Formula & Space group & measured & Method & Heat of formation [eV/atom] \\
\hline
hexagonal Mn$_{5}$Si$_{3}$ & - & formation enthalpy -231 kJ/mol, or -0.299 eV/atom (298 K) & optB86b-vdW & -0.34 \\
AlB2-type YB2 & P6/mmm & - & BLYP & -0.54 \\
K$_{3}$Nb$_{2}$AsSe$_{11}$ & Cc & - & revPBE & -0.71 \\
CaC$_{2}$ & I4/mmm & formation enthalpy -62.7 kJ/mol, or -0.217 eV/atom (298 K) & LDA & 0.08 \\
Tl$_{2}$Cu$_{2}$SnS$_{4}$ & Ibam & - & optB88-vdW & -0.38 \\
Ruddlesden–Popper Sr$_{3}$Ti$_{2}$O$_{7}$ & I4/mmm & - & optB88-vdW & -3.43 \\
tetragonal TlSe & I4/mcm & formation enthalpy -61.3 kJ/mol (298 K) & vdW-DF3-opt2 & -0.26 \\
tetragonal Mo$_{5}$Si$_{3}$ & - & formation enthalpy -67.8 kcal/mol, or -0.368 eV/atom (298 K) & PBEsol & -0.46 \\
H$_{4}$B$_{2}$O$_{4}$ & P2$_{1}$/c & H4B2O4 (phase not stated): formation enthalpy -1410 kJ/mol (single crystal, 298.15 K, solution reaction calorimetry) & HSE06 & -1.42 \\
L12 ErPt$_{3}$ & - & formation enthalpy -370 kJ/mol (give or take 0.019, by direct synthesis calorimetry) & revTPSS & -1.04 \\
KAg2PS4 & I-42m & - & HSE06 & -0.58 \\
K$_{3}$Ta$_{2}$AsS$_{11}$ & Cc & - & HSEsol & -0.94 \\
Lu$_{5}$Ge$_{3}$ & P6$_{3}$/mcm & formation enthalpy -744.8 kJ/mol (298.15 K) & r2SCAN & -0.88 \\
1T-PtS2 & P-3m1 & formation enthalpy -26.64 kcal/mol (298 K) & rev-vdW-DF2 & -0.41 \\
YbCl2 & Pbca & formation enthalpy -2.762 eV/atom (298 K) & BEEF-vdW & -2.43 \\
ilmenite-type MgSiO$_{3}$ & - & formation enthalpy -1490 kJ/mol (ilmenite, 298 K) & LAK & -2.90 \\
Ir$_{2}$S$_{3}$ & Pbcn & formation enthalpy -244.5 kJ/mol (298 K) & PBE & -0.37 \\
LuCo3 & R-3m & - & r2SCAN & -0.15 \\
NaSmP$_{2}$S$_{6}$ & P2$_{1}$/c & - & r2SCAN+D4 & -1.11 \\
rock-salt NaBr & Fm$\bar{3}$m & formation enthalpy -359.9 kJ/mol (298 K, thermochemical tables) & r2SCAN+rVV10 & -1.80 \\
fangite (Tl$_{3}$AsS$_{4}$) & - & - & vdW-DF2 & -0.39 \\
Cs$_{2}$CdGe$_{3}$S$_{8}$ & P2$_{1}$2$_{1}$2$_{1}$ & - & HSEsol & -0.80 \\
C15 ZrCr2 & Fd-3m & - & rev-vdW-DF2 & -0.04 \\
Eu$_{2}$O$_{2}$(SO$_{4}$) & C2/c & - & PBE+D3 & -2.44 \\